cubic iron(II) aluminate (No. 227); DFT-PBE; maximum spin magnetic moment on a single atom: 3.483 μB
hexagonal Sc3In (P63/mmc), neutral Sc interstitial, 24-atom cell; DFT-PBE; largest host-atom relaxation distance: 0.658 Å
beta-germanium(IV) nitride (No. 176), (0001)-oriented surface, 6.2 Å thick; DFT-PBE; ionization energy: 6.00 eV
orthorhombic SiCO₄ (No. 20), substitutional gallium on the carbon site, on 1 of 4 sublattice sites; DFT-PBEsol; unit cell dimension a: 6.582 Å; unit-cell edge length b: 6.485 Å; lattice constant c: 6.431 Å; avg. dopant–NN distance (4 neighbors): 1.805 Å; volume change per atom: 12.17 %
trigonal ordered In₀.₅Ga₀.₅N (No. 156), (112̄0)-oriented surface, 6.7 Å thick; revPBE+D3(BJ); electron affinity: 4.34 eV
Ga2Al2As3Sb (Pmm2), Ge substituting for Sb, 1 in 4; PET-OMat-S (machine-learned potential); ΔE_sub: 0.49 eV
trigonal ordered GaTe₀.₅Se₀.₅ (No. 164), 2D slab, 3 monolayers; HSE06@PBE; theoretical energy band gap: 1.30 eV; vs expt.: GaTe0.5Se0.5 (alloy, monoclinic, C2/m): band gap = 1.8 eV (nanostructure, photoluminescence)
monoclinic AsGaSe₂Te (No. 8), 2D slab, 1L nanosheet; DFT (LDA) (remark: doubtful); vacuum work function: 5.51 eV
sphalerite zinc telluride, substitutional cadmium on the zinc site, on 1 of 16 sublattice sites; DFT (LDA); theoretical widest band gap in the vicinity of the Fermi level: 0.947 eV; theoretical energy separation between the highest filled and lowest empty states: 0.947 eV; vs expt.: undoped ZnTe (F-43m): band gap = 2.26 eV (298 K)
fcc palladium, (110)-oriented surface, 6.9 Å thick; DFT-PBEsol (remark: doubtful: the average over energy may be far from the value at the Fermi level itself, and can even change the other way); density of states N(E) averaged over approximately EF ± 0.2 eV: 2.252 states/eV per atom
C49 TiSi2 (Cmcm), (001) surface, 3.6 Å film; DFT-PBEsol; surface energy σ: 1.95 J/m2
MgAl2Se4 (Fd-3m); hybrid DFT (HSE06); theoretical energy band gap: 2.62 eV
rhombohedral ZrNbC₂ (No. 166), neutral vacant niobium site, 28-atom cell, chemical potentials of the pure elements; DFT-PBEsol; defect formation energy: 7.13 eV
trigonal GeSi₅ (No. 156); PBE0@PBE; theoretical energy band gap: 1.74 eV
trigonal B₆P₅N (No. 157); DFT (r2SCAN); average high-frequency dielectric constant: 8.495; long-wavelength index of refraction (isotropic average): 2.914
monoclinic GaAlSe₃ (No. 9); DFT-PBEsol; enthalpy of formation: -0.68 eV atom⁻¹
triclinic ordered Hf₀.₅Zr₀.₅N (No. 2), neutral interstitial hydrogen, 32-atom host supercell; rev-vdW-DF2; density of states N(E) averaged over approximately EF ± 0.4 eV: 0.307 states/eV per atom
Pb4FeRuTa2O12 (I4/mmm); DFT (r2SCAN); enthalpy of formation: -1.93 eV atom⁻¹
MgZnO2 (R-3m), neutral Mg vacancy, 28-atom cell; DFT-PBE; mean radial shift ⟨Δr⟩ of the defect's first neighbours (negative if inward): 0.188 Å; largest host-atom relaxation distance: 0.191 Å
monoclinic potassium bisulfide (No. 11), (100)-oriented surface, 8.4 Å thick; DFT-PBEsol; ionization energy: 4.43 eV
tetragonal RuCuAl₄ (No. 97), (100)-oriented surface, 8.9 Å thick; DFT-PBEsol; surface energy σ: 1.85 J/m2
Y4SeSTe4 (Imm2); DFT (LDA); CBM effective mass: 0.90 m0
trigonal ordered CuIn₀.₅Al₀.₅O₂ (No. 164); B3LYP; theoretical widest band gap in the vicinity of the Fermi level: 2.633 eV; theoretical energy separation between the highest filled and lowest empty states: 2.633 eV
cubic gold (No. 225), (110)-oriented surface, 17.3 Å thick; DFT-PBEsol; density of states N(E) averaged over approximately EF ± 0.2 eV: 0.283 states/eV per atom